| crystal | space group | case | experiment | method | result |
|---|---|---|---|---|---|
| C<sub>6</sub>H<sub>6</sub>S<sub>6</sub> | P2<sub>1</sub>/c | - | - | optPBE-vdW | computed band gap 2.32 eV |
| HgInTeI | P3m1 | +1.6% biaxial strain in the (0001) plane | - | MACE-MPA-0+D3(BJ) (machine-learned potential) | volume 37.0 Å3/atom |
| beta-SrSi<sub>2</sub> | I4<sub>1</sub>/amd | - | SrSi2 (P4132): band gap = 0.04 eV (infrared optical conductivity) | HSEsol | computed band gap 0.00 eV |
| ordered Hf<sub>0.5</sub>Ti<sub>0.5</sub>GeO<sub>4</sub> | C2/m | lattice parameters set to HfSnGe<sub>2</sub>O<sub>8</sub> values | - | r2SCAN | avg. NN distance r<sub>NN</sub> 1.949 Å; average nearest-neighbor distance at the 6-coordinate Ti site 1.986 Å |
| RuAg<sub>2</sub>O<sub>2</sub>F<sub>4</sub> | C2/m | under biaxial strain of -3% in the (010) plane, other dimensions fixed | - | BLYP | computed band gap 0.68 eV |
| BaCu<sub>2</sub>O<sub>2</sub> | I4<sub>1</sub>/amd | (110)-plane biaxial strain: +3% | - | HSEsol | computed smallest valence-to-conduction band gap at the same k-point 2.820 eV |
| NaBeSb | P4/nmm | - | - | HSE06 | heat of formation -0.23 eV per atom |
| TiMnFe<sub>2</sub>Ir<sub>2</sub>Al<sub>2</sub> | Fmm2 | - | - | PBEsol | volume 12.7 Å3/atom |
| Ba<sub>2</sub>Zn<sub>2</sub>AsSbF<sub>2</sub> | P4mm | - | - | HSE06 | computed band gap 0.52 eV |
| Ta<sub>3</sub>B<sub>2</sub> | P4/mbm | (110)-plane biaxial strain: -4.5% | - | r2SCAN | volume 11.9 Å3/atom |
| CdHfN<sub>2</sub> | P3m1 | - | - | LDA | electron effective mass m* 0.23 mₑ |
| Ti<sub>8</sub>Si<sub>2</sub>C<sub>3</sub>N | Cm | +3% shear, axes [001] and [010] | - | r²SCAN+rVV10 | computed band gap 0.00 eV |
| Cu<sub>4</sub>In<sub>3</sub>Sn<sub>3</sub>Sb<sub>2</sub> | R3m | - | - | MS1 | DOS near E<sub>F</sub> (about ±0.4 eV) 0.378 states/eV per atom |
| ordered Al<sub>0.75</sub>Ga<sub>0.25</sub>PS<sub>3</sub>Se | P1 | - | - | Hartree-Fock | computed band gap 9.56 eV |
| Cd2SnS2Te | I4/mmm | - | - | r2SCAN | DOS near E<sub>F</sub> (about ±0.2 eV) 0.097 states/eV per atom |
| VTe | Cmcm | - | - | HSE06 | computed band gap 0.33 eV |